Calculated properties

crystal, symmetry, system, measured, functional, remark, result
Bi2Se2Te, -, "atomically thin sheet, two layers, parallel, Se over Te", -, PBE0@PBE, -, ionization energy 6.1 eV
ZrCl4, P2/c, -, "formation enthalpy = -982.6 kJ/mol, or -2.037 eV/atom (298 K)", PBE+D3(BJ), -, energy of formation -2.0 eV/atom
orthorhombic CoCuGaAs, "Pmn2_1, orthorhombic", -, -, DFT (PBE), -, density of states within about 0.4 eV of the Fermi level 0.445 states/eV per atom
hexagonal MgVAsP, "P-6m2, hexagonal", 2 + 2 superlattice, -, DFT (PBE), -, volume 17 Å³/atom
tetragonal MgLaScO4, "P4/nmm, tetragonal", 2 + 2 superlattice, -, MACE-MPA-0 (machine-learned potential), -, energy of formation -3.1 eV/atom
hexagonal Ta4Nb2C3N3, "P-62m, hexagonal", 2 + 2 superlattice, -, DFT (PBE), -, density of states within about 0.4 eV of the Fermi level 0.482 states/eV per atom
ZnIn2S4, -, "atomically thin sheet, two layers, parallel, S over S", -, PBE+D3(BJ), -, binding energy of the two layers 0.331 J/m²
trigonal ordered Zr2CSe0.5S0.5, "P-3m1, trigonal", 2 + 2 superlattice, -, r2SCAN meta-GGA, -, volume 16 Å³/atom
TaS2, -, "atomically thin sheet, two layers, parallel, S over Ta", -, DFT-LDA, -, density of states within about 0.2 eV of the Fermi level 0.703 states/eV per atom
HfZrSe2Te2, Cm, 1 + 1 superlattice, -, AM05, -, density of states within about 0.4 eV of the Fermi level 0.231 states/eV per atom
monoclinic YScAl2N4, "Cm, monoclinic", -, -, DFT (PBE), -, hole mass (harmonic mean over directions) 0.519 m_e
fluorite-type BaCl2, -, -, "BaCl2 (α, Pnma): formation enthalpy = -858.6 kJ/mol (298.15 K, solution calorimetry)", DFT-LDA, doubtful: it includes the strain energy of another functional's geometry, energy of formation -2.8 eV/atom
trigonal ZrTiNbN3, "P3m1, trigonal", -, -, RPBE, -, density of states within about 0.4 eV of the Fermi level 0.391 states/eV per atom
BiSbSe2Te, -, "atomically thin sheet, two layers, turned 180°, Se over Se", -, PBEsol+D3(BJ), -, calculated smallest direct gap 0.826 eV
monoclinic ordered Cd0.75Zn0.25S0.5Te0.25Se0.25, "Pm, monoclinic", 2 + 2 superlattice, -, DFT (PBE), -, mean distance from Se to its 4 nearest neighbours 2.621 Å; mean distance from Te to its 4 nearest neighbours 2.748 Å
monoclinic ordered Al0.5Ga0.5As0.5Sb0.5, "Pm, monoclinic", 1 + 1 superlattice, -, DFT-LDA, -, mean distance from Al to its 4 nearest neighbours 2.548 Å; mean distance from Ga to its 4 nearest neighbours 2.539 Å
monoclinic Ga2ScAlAs4, "Pm, monoclinic", 1 + 1 superlattice, -, DFT-LDA, doubtful: it includes the strain energy of another functional's geometry, energy of formation -0.4 eV/atom
orthorhombic TiSnO4, "Cmmm, orthorhombic", 1 + 1 superlattice, -, DFT (PBE), -, bulk modulus 193 GPa
ZnHgHf2O6, R-3, 2 + 2 superlattice, -, DFT (PBEsol), -, energy of formation -2.5 eV/atom
monoclinic ordered In0.5Ga0.5AlO3, "Pm, monoclinic", 2 + 2 superlattice, -, DFT (PBEsol), -, density 5.177 g/cm³; mean distance to the nearest neighbour 1.866 Å; lattice constant a 5.982 Å; lattice constant b 3.047 Å; lattice constant c 12.14 Å; β of the conventional cell 104.1 °
trigonal YAl2SiGe, "P3m1, trigonal", 3 + 3 superlattice, -, DFT (PBEsol), -, energy of formation -0.4 eV/atom
orthorhombic PtAu, "Cmme, orthorhombic", 2 + 2 superlattice, -, DFT (PBEsol), doubtful, density of states within about 0.4 eV of the Fermi level 0.712 states/eV per atom
cubic perovskite CsSnBr3, -, -, "a = 5.803 Å (cubic perovskite, 300 K, powder XRD)", DFT (PBE), -, lattice constant a 5.882 Å; density 4.009 g/cm³; mean distance to the nearest neighbour 3.185 Å; mean distance from Cs to its 12 nearest neighbours 4.159 Å
orthorhombic ordered Zr0.5Ti0.5NbSi2, "Pmmm, orthorhombic", 1 + 1 superlattice, -, DFT (PBE), -, mean distance from Zr to its 12 nearest neighbours 2.893 Å
FeCoPt, I4mm, -, -, DFT (PBEsol), -, volume 12 Å³/atom
Ga2SeS, -, sheet, -, DFT-LDA, doubtful, electron affinity 4.1 eV
tetragonal SrSe2, "I4/mmm, tetragonal", -, -, optB88-vdW, doubtful: it includes the strain energy of another functional's geometry, energy of formation -1.3 eV/atom
hexagonal WS2, "P6_3/mmc, hexagonal", -, -, PBE+D3(BJ), -, static permittivity 12
SnGe3S2TeSe, Pm, 2 + 2 superlattice, -, DFT-LDA, -, volume 22 Å³/atom
MoSTe, -, "atomically thin sheet, two layers, parallel, Te over S", -, r2SCAN+D3(BJ), -, lattice constant a 3.349 Å; mean distance to the nearest neighbour 2.519 Å; height between the outermost atoms 10.56 Å; spacing of the two layers' centres 7.206 Å
SnPbGe2P2As2, Cm, 1 + 1 superlattice, -, PET-OMat-S (machine-learned potential), -, bulk modulus 47 GPa
K2AgAs, Cmcm, -, K2AgAs (C2221): volume = 29.86 Å³/atom (diffraction), r2SCAN meta-GGA, -, volume 30 Å³/atom